Compound, Space group, observed, Theory, Remark, Result
NiSiSe, "P2₁3, No. 198", -, r²SCAN, -, theoretical smallest direct gap 0.54 eV
Na2Ta3O6, P6322, -, r²SCAN+rVV10, -, density 8.78 g cm⁻³; ΔE vs. competing phases 74 meV per atom; E_coh 6.63 eV per atom; electronic density of states at the Fermi level N(E_F) 0.15 per eV per atom
PdH, F-43m, -, r²SCAN, -, "minimum over directions of the r2SCAN phonon-limited resistivity ρ at 300 K 6.93 uOhm cm; ρ_max/ρ_min over crystal directions in r2SCAN 1; ρ_ph(77 K) from Ziman's formula with r2SCAN 1.26 uOhm cm; temperature coefficient of resistivity (TCR) due to electron-phonon scattering at 300 K 0.44 % per K; electron transport lifetime τ_tr at 300 K (Drude model, r2SCAN) 12.8 fs; intraband plasma energy at the r2SCAN level 7.41 eV"
B1 HoN, -, saturation moment per atom 4.6 μB (0 K), r²SCAN, 4f moments left out, net magnetization 0.0 μB/atom
Li₄BaAl, "R3̄m, No. 166", -, GGA-PBEsol, -, net magnetization 0.0 μB/atom
TlBC₄N₄, "I4̄m2, No. 119", -, HSE, -, theoretical E_g 6.5 eV
Sr₂(BH₄)I₃, "R3m, No. 160", -, r²SCAN, -, net magnetization 0.0 μB/atom
NbOCl₂, "C2, No. 5", -, r²SCAN+rVV10, -, density 3.71 g cm⁻³; ΔE vs. competing phases -37 meV per atom; E_coh 5.19 eV per atom
ZnZr(BO₃)₂, "R3̄, No. 148", -, r²SCAN, -, atomic volume 10 Å³/atom
Nd₂TiO₂Se₃, "C222₁, No. 20", -, r²SCAN, 4f moments left out, net magnetization 0.0 μB/atom
K2SO3, P-3m1, -, r²SCAN, -, density 2.47 g cm⁻³; ΔE vs. competing phases 86 meV per atom; E_coh 4.06 eV per atom
RbSbB2O6, Pmn21, "RbSbB2O6 (Cc): volume 12.67 Å³/atom (293 K, diffraction)", r²SCAN, -, atomic volume 13 Å³/atom